CsFe2As2 (I4/mmm): calculated and measured properties

### Lattice constant c
| source | value | notes |
|---|---|---|
| DFT (PBEsol) | 15.17 Å | calculated |
| experiment | 15.13 Å | ThCr2Si2-type tetragonal, single crystal, X-ray diffraction |
| experiment | 15.1 Å | single crystal, single-crystal diffraction |
| experiment | 15.14 Å | tetragonal ThCr2Si2 type, single crystal, 300 K, four-circle X-ray diffraction |

### Lattice constant a
| source | value | notes |
|---|---|---|
| DFT (PBEsol) | 3.706 Å | calculated |
| experiment | 3.894 Å | single crystal, single-crystal diffraction |

### Debye temperature
| source | value | notes |
|---|---|---|
| PET-OMat-S (machine-learned potential) | 221.5 K | calculated |
| DFT (PBEsol) | 262.8 K | calculated |
| DFT (r2SCAN) | 244 K | calculated |
| experiment | 275 K | ThCr2Si2-type tetragonal, single crystal, calorimetric, specific heat |

### Band gap
| source | value | notes |
|---|---|---|
| PW91 | 0.00 eV | calculated |
| optB88-vdW | 0.00 eV | calculated |
| DFT-LDA | 0.00 eV | calculated |
| r2SCAN+rVV10 | 0.00 eV | calculated |
| DFT (r2SCAN) | 0.26 eV | calculated |
| r2SCAN+SOC | 0.00 eV | calculated |
| DFT (PBEsol) | 0.00 eV | calculated |
| DFT (PBE) | 0.00 eV | calculated |
| PBEsol+DMFT | 0.00 eV | calculated |
| hybrid DFT (HSE06) | 0.00 eV | calculated |
| experiment | 0 eV | a metal, no gap |